Computed values

Formula  Space group  Case  Method  Remark  Result  lab value
Mo4AuC2As  P-6m2, #187  -  GGA-PBEsol  without LO-TO splitting  highest-frequency Γ mode without LO–TO splitting 641 1/cm  -
calcium titanate-type magnesium aluminate  -  +0.75% uniaxial strain along [100]  r²SCAN  without LO-TO splitting  highest-frequency Γ mode without LO–TO splitting 807 1/cm  unstrained MgAl2O4 (cubic spinel, Fd-3m): highest zone-centre phonon = 782 cm⁻¹ (single crystal, Raman spectroscopy)
HfTi2O  Cmmm, #65  -  MACE-MPA-0 (machine-learned potential)  -  average volume per atom 14.6 Å^3/atom  -
MgZnCd2Te4  Cm, #8  +3% biaxial strain in the (010) plane  HSE  -  theoretical minimum direct band gap 1.621 eV  -